| compound | space group | case | theory | remark | result | experimental value |
|---|---|---|---|---|---|---|
| Sn5BiSb4 | #139 | - | DFT (PBEsol) | - | calculated energy band gap 0.0 eV | - |
| InGa7P6Sb2 | Pm | Sn substituting for Sb (next to 3 Ga and 1 In), 1 in 4 | DFT (PBEsol) | - | calculated E_gap (HOMO-LUMO) 0.000 eV | - |
| CsGeBrI2 | #1 | neutral missing Cs atom, 30-atom cell, μ_i = μ_i(pure element) | HSE06 hybrid DFT | doubtful: it includes the strain energy of another functional's geometry | formation enthalpy 3.7 eV | - |
| Mn3AgN | #115 | - | BEEF-vdW | - | DOS near E_F (about ±0.4 eV) 0.833 states/eV per atom; highest spin magnetic moment among all atomic sites 3.414 μB | Mn3AgN (Pm-3m): ordered moment 3.1 μB (powder, for Mn, 4.2 K, neutron diffraction) |